With r2SCAN meta-GGA, we obtain for Rb4Cd2PbGe (space group Amm2) an energy above hull of 2 meV/atom, a cohesive energy of 1.70 eV/atom, a density of 4.36 g/cm³ and a formation energy with spin-orbit coupling of -0.230 eV/atom.
With r²SCAN+rVV10, we obtain for tetragonal SnTeU (space group #129) a states at the Fermi level of 0.94 per eV per atom.
With r2SCAN meta-GGA, we obtain for BaRhIrCu (space group R3m) (remark: metallic, and in good metals electrons carry most of the heat) a bulk over shear modulus of 2.65, a longitudinal sound speed of 3.82 km/s, a transverse sound speed of 1.91 km/s, a mean sound speed of 2.15 km/s, a Debye temperature of 226 K and a minimum lattice thermal conductivity of 0.53 W/(m K).
Calculations on triclinic Na₃VO₂(HIO₆)·5H₂O (space group #2) with HSE06 hybrid DFT yield a theoretical least direct gap of 4.57 eV, a theoretical band gap with spin-orbit coupling of 4.57 eV and a theoretical least direct gap with spin-orbit coupling of 4.57 eV.
Calculations on monoclinic KHC₂O₄ (space group #14) with r²SCAN+rVV10 yield an electrons per atom (filled shells, K 3p) of 6.0, a band centre from the valence band top (filled shells, K 3p) of -11.00 eV, an electrons per atom (filled shells, H 1s) of 0.4, a band centre from the valence band top (filled shells, H 1s) of -8.26 eV, an electrons per atom (filled shells, C 2p) of 1.9 and a band centre from the valence band top (filled shells, C 2p) of -6.34 eV.
As measured, Nb2O11SrV2 (Cm) has a band gap of 2.01 eV (powder, UV-vis diffuse reflectance). Calculations on monoclinic Nb₂O₁₁SrV₂ (space group #8) with HSE06 hybrid DFT yield a theoretical band gap of 3.70 eV.
Calculations on tetragonal BCaCoN (space group #129) with r2SCAN meta-GGA yield a volume of 11.8 Å³ per atom.
With r²SCAN+U, we obtain for monoclinic Ac₂FeInO₆ (space group #12) an electron density of states mass of 17 m_e, an effective density of conduction states at 300 K of 1.7e+21 per cm³, a distance to the next conduction band of its spin of 0.00 eV, a hole mass of 1.0 m_e, a hole density of states mass of 2.2 m_e and an effective density of valence states at 300 K of 8.2e+19 per cm³.
With r²SCAN+rVV10, we obtain for triclinic MnS₆Ta₂ (space group #2) an electrons per atom (filled shells, Mn 3d) of 5.3, a band centre from the valence band top (filled shells, Mn 3d) of -2.95 eV, an electrons per atom (filled shells, Ta 5d) of 3.6, an electrons per atom (filled shells, S 3p) of 4.5 and a band centre from the valence band top (filled shells, S 3p) of -3.32 eV.
With r²SCAN+rVV10, we obtain for K3Pa2PuSe6 (space group C2/m) a net moment of 0.00 μB per atom.
Calculations on triclinic Br₆HK₂Sc (space group #2) with r²SCAN+rVV10 yield a hole mass (at 9° from b) of 1.5 m_e, a hole mass (at 5° from a) of 7.2 m_e and a hole mass (at 5° from the normal to the ab plane) of 30 m_e.
With r²SCAN+rVV10 shifted to the HSE06 gap, we obtain for monoclinic C₁₉H₁₃Br₂N₃O₂ (space group #15) a refractive index at 589 nm (at 47° from c) of 1.56, a refractive index at 589 nm (at 29° from a) of 2.04 and a refractive index at 589 nm (along b) of 2.13.
With r²SCAN+rVV10, we obtain for rhombohedral IrLa₂S (space group #166) an interband ε2 (3 eV) of 9.0 and an interband ε2 (5 eV) of 9.3.
With r2SCAN meta-GGA, we obtain for trigonal Ga₂Ti₃V (space group #164) a permittivity at 633 nm (ε1) of 7.6 and a permittivity at 633 nm (ε2) of 26.
Calculations on LuScIn (space group P63/mmc) with r2SCAN meta-GGA yield an absorption of a small sphere in water (400 to 700 nm) of 20 μm²/μm³ and an absorption of a small sphere in water (700 to 1350 nm) of 4.6 μm²/μm³.
With r²SCAN+rVV10, we obtain for orthorhombic Se₂Sr₃Te (space group #71) an electrons per atom (filled shells, Te 5s) of 1.8, a band centre from the valence band top (filled shells, Te 5s) of -9.66 eV, an electrons per atom (filled shells, Te 5p) of 5.5, a band centre from the valence band top (filled shells, Te 5p) of -1.21 eV, an electrons per atom (filled shells, Se 4p) of 5.5 and a band centre from the valence band top (filled shells, Se 4p) of -1.48 eV.